Calculated properties

1. magnesium aluminum cadmium sulfide Mg<sub>2</sub>Al<sub>2</sub>CdS<sub>6</sub> (space group C2/m): r2SCAN volume 18 Å³ per atom
2. HfGa2-type TiAl<sub>2</sub>, +1% (001) biaxial strain: r2SCAN volume 16 Å³ per atom [experiment: unstrained TiAl2 (Cmmm): volume 16.09 Å³/atom (diffraction)]
3. BaSiN2O8 (space group C2/m): HSE06 volume 11 Å³ per atom
4. Ba6CdAu (space group I4/mmm): PET-MAD-S 1.6 (machine-learned potential) volume 48 Å³ per atom
5. intermetallic Pd<sub>3</sub>NiAu<sub>2</sub> (space group P4/mmm): vdW-DF-cx volume 15 Å³ per atom
6. PdAgZnAl (space group F-43m): r2SCAN volume 15 Å³ per atom
7. sodium silver thallium sulfide Na<sub>2</sub>AgTl<sub>3</sub>S<sub>6</sub> (space group C2/m): SCAN+rVV10 volume 21 Å³ per atom
8. Na<sub>2</sub>H<sub>4</sub>InO<sub>4</sub>Br (space group P4/nmm): GAM volume 14 Å³ per atom